| Formula | Space group | System | Method | Remark | Result | measured |
|---|---|---|---|---|---|---|
| columbite Nb<sub>2</sub>CaO<sub>6</sub> | - | - | r2SCAN0 | - | volume per atom 12.4 A^3/atom | volume 12.41 Å³/atom (diffraction) |
| rock-salt RbH | - | - | revPBE+D3 | - | theoretical minimum vertical gap between the valence and conduction bands 3.13 eV | band gap 4.91 eV (powder, optical transmission) |
| cubic Sc<sub>2</sub>O<sub>3</sub> | Ia-3, cubic | - | revPBE+D3 | - | heat of formation -3.55 eV per atom | formation enthalpy -1870 kJ/mol |
| c-BN | - | - | r2SCAN0 | - | theoretical band-gap energy 6.91 eV | band gap 6.27 eV (β, indirect) |
| quartz-type GeO<sub>2</sub> | - | - | HSEsol | - | volume per atom 13.6 A^3/atom | volume 13.53 Å³/atom (diffraction) |
| SmNaP<sub>2</sub>S<sub>6</sub> | P2<sub>1</sub>/c, monoclinic | - | BEEF-vdW | - | a 11.924 Å; b 7.402 Å; c-axis length 11.189 Å; lattice angle β 111.36 ° | - |
| CuCrO2 | R-3m | - | r2SCAN+D3 | without LO-TO splitting | top zone-centre optical mode 708 cm^-1 | highest zone-centre phonon 703 cm⁻¹ (3-layer polytype, powder, Raman) |
| AgCs<sub>2</sub>F<sub>4</sub> | Cmce, orthorhombic | - | GGA-PBE | - | a 14.439 Å; b 6.634 Å; c-axis length 6.634 Å | - |
| half-Heusler FeNbSb | - | - | r2SCAN+rVV10, corrected for spin-orbit coupling | - | heat of formation -0.27 eV per atom | - |
| ThSi2-type USi<sub>2</sub> | - | - | HSE06+D3 | - | a 3.868 Å; c-axis length 14.328 Å | a = 3.98 Å (X-ray diffraction) |
| KF | Fm-3m, cubic | - | revTPSS | - | a 5.390 Å | a = 5.33 Å (sodium chloride structure, 298 K) |
| orthorhombic alpha-CuSCN | - | - | r2SCAN meta-GGA | - | atomisation energy per atom 4.67 eV per atom | - |
| L10 AlTi | - | on the r2SCAN structure | RPA | - | bulk modulus 111 GPa | AlTi (γ, P4/mmm): bulk modulus 111 GPa |
| CrLiGe<sub>2</sub>O<sub>6</sub> | P2<sub>1</sub>/c, monoclinic | - | HSEsol | - | stiffness matrix element C33 184 GPa; stiffness matrix element C44 66.0 GPa; stiffness matrix element C66 75.1 GPa | - |
| TbPO<sub>4</sub> | I4<sub>1</sub>/amd, tetragonal | - | B3LYP | - | static dielectric constant ε<sub>0</sub> 8.6 | static permittivity 8.5 (ceramic, microwave frequency) |
| corundum-type Ti<sub>2</sub>O<sub>3</sub> | - | - | revPBE+D3 | - | P-wave velocity 8.56 km s⁻¹; shear sound velocity 4.35 km s⁻¹; Debye temperature T<sub>D</sub> 667 K | longitudinal speed of sound 8.523 km/s (α-Al2O3 type, 300 K, Hill average of single-crystal constants, ultrasonic pulse), transverse speed of sound 4.543 km/s (α-Al2O3 type, 296 K, Hill average of single-crystal constants, ultrasonic pulse), Debye temperature 674 K (calorimetric, specific heat) |
| rock-salt LiBr | - | - | BEEF-vdW | - | bulk modulus 27 GPa | bulk modulus 23.5 GPa (ultrasonic) |
| Ni<sub>2</sub>YB<sub>2</sub>C | I4/mmm, tetragonal | - | RPBE | - | stiffness matrix element C33 256 GPa; stiffness matrix element C44 58.8 GPa; stiffness matrix element C66 120 GPa | C33 256.1 GPa (77 K, ultrasonic phase method), C44 64.4 GPa (300 K, ultrasound), C66 142 GPa (single crystal, 300 K, resonant ultrasound spectroscopy) |
| monoclinic TaInO<sub>4</sub> | - | on the r2SCAN structure | r2SCANh | - | theoretical minimum vertical gap between the valence and conduction bands 5.31 eV | - |
| Sr2AlNbO6 | Fm-3m | - | HSE06+D3 | - | static dielectric constant ε<sub>0</sub> 23.6 | static permittivity 31 (ceramic, microwave frequency) |
| MoLi<sub>2</sub>O<sub>4</sub> | R-3, rhombohedral | - | LAK | - | a 14.305 Å; c-axis length 9.532 Å | a = 14.24 Å |
| cubic AgCs<sub>2</sub>SbCl<sub>6</sub> | - | - | PBE+D3 | - | a 10.692 Å | a = 10.664 Å (single crystal, 213 K, single-crystal X-ray diffraction) |
| tetragonal zircon BiVO4 | I41/amd | - | HSEsol | - | a 7.245 Å; c-axis length 6.368 Å | a = 7.3, c = 6.457 Å (zircon) |
| Cs2MgGe3Se8 | P212121 | - | GGA-PBEsol | - | a 7.646 Å; b 12.755 Å; c-axis length 17.661 Å | a = 7.663, b = 12.724, c = 17.772 Å (293 K, diffraction, on the paper's own axes) |
| thiospinel Cr<sub>2</sub>MnS<sub>4</sub> | - | - | r2SCAN meta-GGA | - | a 10.104 Å | a = 10.07 Å (spinel) |
| CdCl2-type FeCl<sub>2</sub> | - | - | PBE0 | - | site-resolved spin magnetic moment of Fe 3.62 μB | ordered moment 4.5 μB (for Fe, neutron diffraction) |
| cubic NaClO<sub>3</sub> | - | - | BEEF-vdW | - | bulk modulus 26 GPa | bulk modulus 25.89 GPa (cubic, 298 K, adiabatic, from single-crystal constants, resonance) |
| antiferroelectric orthorhombic HfPbO<sub>3</sub> | - | - | LAK | - | a 5.924 Å; b 11.824 Å; c-axis length 8.276 Å | a = 5.84, b = 11.706, c = 8.175 Å (diffraction, on the paper's own axes) |
| Au<sub>2</sub>Hf | I4/mmm, tetragonal | - | AM05 | - | a 3.515 Å; c-axis length 8.665 Å | a = 3.527, c = 8.663 Å (MoSi2 type) |
| 1T-ZrS<sub>2</sub> | - | on the r2SCAN+rVV10 structure | diffusion Monte Carlo | - | atomisation energy per atom 5.75 eV per atom | cohesive energy 5.98 eV per atom (heats of formation) |
| corundum (Al<sub>2</sub>O<sub>3</sub>) | - | - | r2SCAN+D4 | - | volume per atom 8.4 A^3/atom | volume 8.48 Å³/atom (diffraction) |
| BiSeI | Pnma, orthorhombic | on the r2SCAN+rVV10 structure | PBE0 | - | theoretical minimum vertical gap between the valence and conduction bands 2.81 eV | BiSeI (Pnma): smallest direct gap 1.39 eV (film, room-temperature photoluminescence peak) |